Calculated properties

Crystal; Space group; experiment; Theory; Remark; Heat of formation [eV per atom]
hexagonal Ca3NP; P63/mmc, no. 194; -; PET-MAD-S 1.6 (machine-learned potential); -; -1.09
tetragonal CaY2SnO; P4/mmm, no. 123; -; rSCAN; -; -1.64
orthorhombic TiNbCN; Pmma, no. 51; -; GGA-PBEsol; -; -1.14
CaAs2O6; P-31m; -; GGA-PBEsol; -; -1.87
tetragonal CuAuCdGeTe4; I-4, no. 82; -; LDA; -; -0.11
tetragonal HfZrMoRh; P4mm, no. 99; -; LDA; -; -0.50
monoclinic BaNi2Ga2; C2/m, no. 12; -; GGA-PBEsol; -; -0.35
cubic HfFeIrTl; F-43m, no. 216; -; RPA@r2SCAN; -; -0.14
trigonal HfSn3S3Se5; P3m1, no. 156; -; r2SCAN-L; doubtful: it includes the strain energy of another functional's geometry; -0.73
rhombohedral Na2YAgI6; R3, no. 146; -; WC; -; -1.27
orthorhombic In3PSb2; Imm2, no. 44; -; GGA-PBEsol; -; -0.09
cubic dicesium selenide; Fm-3m, no. 225; -; GGA-PBEsol; -; -1.10
monoclinic CsRbTl2Hg2S4; P2, no. 3; -; LDA; doubtful: it includes the strain energy of another functional's geometry; -0.56
orthorhombic HfNb2WN4; Pmm2, no. 25; -; r²SCAN; -; -1.16
monoclinic NiPtPd8Bi2; C2/m, no. 12; -; MACE-MPA-0 (machine-learned potential); -; -0.14
cubic AlIn3N4; P-43m, no. 215; -; RPA@r2SCAN; -; -0.38
half-Heusler TiPdSn; -; -; PET-OMAD-S (machine-learned potential); -; -0.62
cubic LiMgIrSn; F-43m, no. 216; -; PET-OMAD-S (machine-learned potential); -; -0.47
orthorhombic Cs2Sn2Br4ClI; Amm2, no. 38; -; SevenNet-l3i5 (machine-learned potential); -; -1.31
orthorhombic La6Tl3In; Pmm2, no. 25; -; GGA-PBEsol; -; -0.38
tetragonal K2Na2SeTe; P4mm, no. 99; -; PET-OMat-S (machine-learned potential); -; -1.05
rhombohedral K2PbSnCl6; R3, no. 146; -; MACE-MPA-0 (machine-learned potential); -; -1.57
Ti4MoIr3; I4/mmm; -; r²SCAN; -; -0.87
orthorhombic IrGe; Pnma, no. 62; formation enthalpy -66.21 kJ/mol (direct synthesis calorimetry); r²SCAN; -; -0.33
trigonal CsGaAsH; P3m1, no. 156; -; r2SCAN+D4; -; -0.46
rhombohedral Pb4CdSTe4; R-3m, no. 166; -; MS-PBEl; doubtful: it includes the strain energy of another functional's geometry; -0.36
Ti3GeO8; Pmmm; -; HSE; -; -2.81
orthorhombic BaCaZn2Ge2; Imm2, no. 44; -; optB88-vdW; doubtful: it includes the strain energy of another functional's geometry; -0.55
tetragonal cadmium carbodiimide; I-4m2, no. 119; -; RPA@r2SCAN; -; 0.17
tetragonal barium triselenide; P4/mbm, no. 127; -; optB86b-vdW; -; -1.09
monoclinic Cs2Na3LiF6; C2, no. 5; -; r2SCAN+D4; doubtful: it includes the strain energy of another functional's geometry; -2.94
TaSe2H; R3m; -; r2SCAN+D3(BJ); -; -0.85